{"compound": "tetragonal Na4SSe", "space_group": "P4/mmm", "system": "+1% (001) biaxial strain", "method": "PET-MAD-S 1.6 (machine-learned potential)", "volume per atom [Å³ per atom]": 24.7}
{"compound": "Hf2Se8SnZr", "system": "2D slab, biaxial strain ε∥ = +0.5%", "method": "DFT (LDA)", "WF [eV]": 5.88}
{"compound": "ilmenite-type O3SnZn", "space_group": "R-3", "system": "+1% (0001) biaxial strain", "method": "DFT (PBEsol)", "(0001) out-of-plane strain [%]": -0.928}
{"compound": "Zn2SSe", "space_group": "Ima2", "method": "DFT (PBE)", "volumetric mass density [g/cc]": 4.604, "average nearest-neighbor distance ⟨dNN⟩ [Å]": 2.391, "a [Å]": 7.900, "lattice constant b [Å]": 7.903, "c [Å]": 11.17}
{"compound": "MnZnS2", "space_group": "Cm", "system": "+0.75% biaxial strain in the (010) plane", "method": "PET-OMat-S (machine-learned potential)", "elastic strain energy [meV per atom]": 0.767, "mean in-plane stress (negative in compression) [GPa]": 0.786}
{"compound": "tetragonal GaIn3S4", "space_group": "I422", "system": "under an applied pressure of 0.5 GPa", "method": "DFT (PBE)", "volume per atom [Å³ per atom]": 24.7}
{"compound": "trigonal GaN2Sc", "space_group": "P3m1", "system": "lattice fixed to that of InGaN2", "method": "PET-OMAD-S (machine-learned potential)", "remark": "without LO-TO splitting", "ω_max(Γ) [1/cm]": 587}
{"compound": "tetragonal Cu2FN", "space_group": "P-4m2", "method": "vdW-DF-cx", "ΔEf [eV per atom]": -0.27}
{"compound": "rhombohedral Lu2O6ScY", "space_group": "R32", "system": "under an applied pressure of 4.5 GPa", "method": "DFT (PBE)", "volume per atom [Å³ per atom]": 13.5}
{"compound": "monoclinic BiSbSeTe2", "space_group": "C2/m", "system": "C2/m ordered phase, 67% dissimilar pairs", "method": "revPBE", "remark": "doubtful: it includes the strain energy of another functional's geometry", "ΔEf [eV per atom]": -0.20}
{"compound": "cubic ClO4Tl", "space_group": "F-43m", "system": "+2.25% (110) biaxial strain", "method": "DFT (LDA)", "volume per atom [Å³ per atom]": 17.0, "experiment": "unstrained ClO4Tl (F-43m): volume = 18.36 Å³/atom (diffraction)"}
{"compound": "trigonal AlGa5In2N8", "space_group": "P3m1", "system": "+1.6% (0001) biaxial strain", "method": "DFT (PBE)", "a [Å]": 3.344, "c [Å]": 21.41, "volumetric mass density [g/cc]": 5.747, "average nearest-neighbor distance ⟨dNN⟩ [Å]": 1.983, "min. Al–1NN distance [Å]": 1.883, "largest Al–ligand distance in the first coordination shell [Å]": 2.004}
{"compound": "cubic Sb", "space_group": "Im-3m", "method": "r²SCAN+D4", "mean density of states in a window of roughly ±0.4 eV centred on EF [states/eV per atom]": 0.583, "Voigt–Reuss–Hill shear modulus [GPa]": 27.01, "VRH Young's modulus [GPa]": 71.55, "isotropic Poisson ratio (VRH)": 0.325, "polycrystalline longitudinal elastic wave velocity vl [km/s]": 3.682, "isotropic aggregate VS [km/s]": 1.877, "experiment": "Sb (A7, R-3m): shear modulus = 20.7 GPa; Sb (R-3m): transverse speed of sound = 1.73 km/s (293 K); Sb (rhombohedral, R-3m): Young's modulus = 78 GPa, Poisson's ratio = 0.33 (polycrystal, derived from measured elastic moduli); Sb (α-As type, R-3m): longitudinal speed of sound = 3140 m/s"}
{"compound": "trigonal Pt3SSe7Sn", "space_group": "P3m1", "system": "+0.8% (0001) biaxial strain", "method": "DFT (PBE)", "mean density of states in a window of roughly ±0.4 eV centred on EF [states/eV per atom]": 0.212}
{"compound": "HfVN2", "space_group": "P-6m2", "method": "PET-OMat-S (machine-learned potential)", "volume per atom [Å³ per atom]": 10.1}
{"compound": "tetragonal O4TaY", "space_group": "P-4m2", "method": "DFT (LDA)", "remark": "doubtful", "directional harmonic mean hole mass ⟨1/mh*⟩⁻¹ [m₀]": 1.382}
{"compound": "trigonal Se", "space_group": "P3_121", "method": "DFT (LDA)", "average electron effective mass [m₀]": 0.09}
{"compound": "orthorhombic Co3Ni2Pd3", "space_group": "Pmm2", "method": "PET-OMat-S (machine-learned potential)", "remark": "without LO-TO splitting", "ω_max(Γ) [1/cm]": 236}
{"compound": "Na2AuNbO4", "space_group": "P-6m2", "method": "MACE-MPA-0 (machine-learned potential)", "remark": "without LO-TO splitting", "ω_max(Γ) [1/cm]": 791}
{"compound": "CdZnO2", "space_group": "Cm", "system": "P1 order with 54% unlike pairs", "method": "DFT (LDA)", "remark": "doubtful: it includes the strain energy of another functional's geometry", "ΔEf [eV per atom]": -1.39}
{"compound": "monoclinic Cd6SeTe5", "space_group": "P2/m", "method": "PET-OMAD-S (machine-learned potential)", "Voigt–Reuss–Hill shear modulus [GPa]": 22.85, "VRH Young's modulus [GPa]": 60.20, "isotropic Poisson ratio (VRH)": 0.317, "polycrystalline longitudinal elastic wave velocity vl [km/s]": 3.410, "isotropic aggregate VS [km/s]": 1.764, "Debye temperature (elastic) [K]": 197.9}
{"compound": "Mn2CoNiGe2", "space_group": "P-6m2", "system": "-1.5% biaxial strain in the (0001) plane", "method": "DFT (PBEsol)", "mean density of states in a window of roughly ±0.2 eV centred on EF [states/eV per atom]": 0.779, "degree of spin polarisation around EF [%]": -16.91, "largest local magnetic moment (spin contribution) [μ_B]": 2.376, "elastic strain energy [meV per atom]": 7.940, "mean in-plane stress (negative in compression) [GPa]": -6.825}
{"compound": "L12 Fe3Pt", "space_group": "Pm-3m", "system": "under an applied pressure of 6 GPa", "method": "DFT (r2SCAN)", "mean density of states in a window of roughly ±0.2 eV centred on EF [states/eV per atom]": 0.978, "degree of spin polarisation around EF [%]": -68.35, "largest local magnetic moment (spin contribution) [μ_B]": 3.006, "experiment": "Fe3Pt (ordered fcc, Pm-3m) at ambient pressure: ordered moment = 2.7 μB (for Fe)"}
{"compound": "ScPb2BiO6", "space_group": "Amm2", "method": "MACE-MPA-0 (machine-learned potential)", "lowest optical phonon frequency at Γ (imaginary shown as negative) [1/cm]": -45.95}
{"compound": "orthorhombic BaSi", "space_group": "Cmcm", "system": "under an applied pressure of 1.5 GPa", "method": "DFT (PBEsol)", "remark": "doubtful", "mean carrier speed at the Fermi energy [10⁵ m/s]": 2.962}
{"compound": "orthorhombic Ga2LiNaSe4", "space_group": "C222_1", "system": "+1% strain applied along the [010] axis", "method": "DFT (PBE)", "directional harmonic mean hole mass ⟨1/mh*⟩⁻¹ [m₀]": 1.126}
{"compound": "monoclinic S3Sb4Te3", "space_group": "C2/m", "method": "SevenNet-0+D3(BJ) (machine-learned potential)", "volume per atom [Å³ per atom]": 28.2}
{"compound": "tetragonal GaTe2Tl", "space_group": "I4/mcm", "system": "-1.5% strain applied along the [001] axis", "method": "MACE-MPA-0 (machine-learned potential)", "remark": "without LO-TO splitting", "ω_max(Γ) [1/cm]": 206}
{"compound": "Al6N5P", "space_group": "Cm", "system": "-3% biaxial strain in the (001) plane, other dimensions held", "method": "DFT (r2SCAN)", "remark": "doubtful", "directional harmonic mean hole mass ⟨1/mh*⟩⁻¹ [m₀]": 0.369}
{"compound": "NbInS2", "space_group": "P-6m2", "method": "MACE-MPA-0 (machine-learned potential)", "lowest optical phonon frequency at Γ (imaginary shown as negative) [1/cm]": 20.60}
{"compound": "tetragonal O3W", "space_group": "P4/ncc", "method": "DFT (PBEsol)", "calculated min. direct gap [eV]": 1.066, "experiment": "O3W (P21/c): smallest direct gap = 3.5 eV (direct optical gap, photoelectrochemical)"}
{"compound": "trigonal CdHgS4Zn2", "space_group": "P3m1", "method": "PET-OMAD-S (machine-learned potential)", "C44 [GPa]": 19.83}